crystal  space group  system  method  remark  result  measured
Ni3Sn-type CdMg3  -  -  PBE+D3  -  longitudinal sound speed 4.62 km/s; shear-wave speed 2.60 km/s; Debye temperature θ_D 313 K  Debye temperature 290 K (measured at about half the Debye temperature)
Na3Sn2ClF6  R-3c  on the r2SCAN structure  DD-RSH-CAM with spin-orbit coupling  -  computed band-gap energy 5.83 eV  optical gap 3.88 eV (UV-vis-NIR diffuse reflectance edge)
rutile magnesium fluoride  -  -  SCAN  -  bulk modulus K 110 GPa  bulk modulus 100.13 GPa (rutile, single crystal, 293 K, isothermal, Hill average from single-crystal constants, ultrasonic pulse)
Zn2MoO7Te  P2_1  on the r2SCAN structure  DD-RSH-CAM with spin-orbit coupling  -  computed lowest direct bandgap 6.16 eV  -
chalcopyrite ZnSnAs2  I-42d  -  r2SCAN+D4  -  second-order elastic constant C33 97.4 GPa; second-order elastic constant C44 47.5 GPa; second-order elastic constant C66 47.5 GPa  -
KI  Fm-3m  -  PBE  -  formation energy -1.50 eV per atom  formation enthalpy -327.6 kJ/mol, or -1.698 eV/atom (NaCl type, 298 K)
Heusler SnMnRh2  Fm-3m  -  HSE06  -  formation energy -0.81 eV per atom  -
Sn4As3  R-3m  -  r2SCAN+D3  -  atomic volume 24.8 Å³/atom  volume 24.76 Å³/atom (diffraction)
iron oxychloride (FeOCl)  Pmmn  -  PBE  -  atomic volume 18.5 Å³/atom  volume 16.47 Å³/atom (diffraction)
Co3Al2Si3O12  Ia-3d  -  rVV10  -  formation energy -2.32 eV per atom  -
Sn3Y5  P6_3/mcm  -  MS2  -  atomic volume 29.4 Å³/atom  volume 28.03 Å³/atom (diffraction)
BaSm2ZnO5  Pnma  on the r2SCAN+rVV10 structure  r2SCAN  of the electrons alone, at long wavelengths  refractive index 2.08; birefringence δ 0.0281  -
ottemannite tin sesquisulfide  -  -  r2SCANh  -  computed lowest direct bandgap 1.66 eV  -
spinel zinc chromite  -  -  revPBE+D3  -  static dielectric constant κ 11.1  -
tetragonal KO2  I4/mmm  -  r2SCAN  -  formation energy -0.95 eV per atom  formation enthalpy -284.93 kJ/mol (298 K)
Ta2Ba3Se9  P2_1/c  -  optB86b-vdW  -  atomic volume 28.1 Å³/atom  volume 28.37 Å³/atom (273 K, diffraction)